DFT results

We ran PET-MAD-S 1.6 (machine-learned potential) on tetragonal Mg3Cu2In intermetallic [P4/mmm, tetragonal] ((001)-plane biaxial strain: +0.75%) and found that its energy relative to the unstrained cell is 0.362 meV/atom and its mean in-plane stress, positive in tension is 0.434 GPa.
We ran DD-RSH-CAM on tetragonal CaMg2H6 (calcium magnesium hydride) [P4/mmm, tetragonal] ((110)-plane biaxial strain: +2.4%) and found that its calculated band gap is 4.62 eV.
When Co4Al4SiGe [C2/m] is calculated with HSE12, the volume is 12.6 Å³ per atom.
When monoclinic calcium pyroantimonate [C2/m, monoclinic] is calculated with DFT (PBEsol), the static permittivity is 10.0.
We ran rigid-ion Morse (force field) on CaZn4O5 [C2/m] and found that its bulk modulus is 143 GPa.
We ran HSE06+D3(BJ) on orthorhombic I4Br3F [Imm2, orthorhombic] and found that its volume is 34.2 Å³ per atom.
We ran non-SCC DFTB (tight binding) on monoclinic silicon dioxide [C2, monoclinic] ([100] axis strained uniaxially by +0.75%) and found that its volume is 16.2 Å³ per atom. When unstrained SiO2 (P3121) is measured, the volume is 12.58 Å³/atom (diffraction).
We ran HSE06 hybrid DFT on chalcopyrite zinc silicon nitride ((001)-plane biaxial strain: -0.5%) and found that its calculated smallest direct gap is 4.823 eV.